{"compound": "cubic tin monophosphide", "system": "under uniaxial strain of +4.5% in the [001] direction", "method": "PET-MAD-S 1.6 (machine-learned potential)", "remark": "without LO-TO splitting", "highest Γ-point phonon frequency [cm^-1]": 124}
{"compound": "InAlPBi", "space_group": "Pm", "method": "PET-OMAD-S+D3(BJ) (machine-learned potential)", "remark": "without LO-TO splitting", "highest Γ-point phonon frequency [cm^-1]": 379}
{"compound": "BIBO (bismuth triborate)", "method": "r2SCAN", "remark": "without LO-TO splitting", "highest Γ-point phonon frequency [cm^-1]": 1477, "observed": "highest zone-centre phonon 1484 cm⁻¹ (single crystal, 300 K, polarized infrared reflectivity)"}
{"compound": "TaNbP2", "space_group": "Imm2", "system": "-0.5% uniaxial strain along [100]", "method": "PBE", "remark": "doubtful: the k-mesh, or the interpolation on it, may be too coarse; without LO-TO splitting", "highest Γ-point phonon frequency [cm^-1]": 393}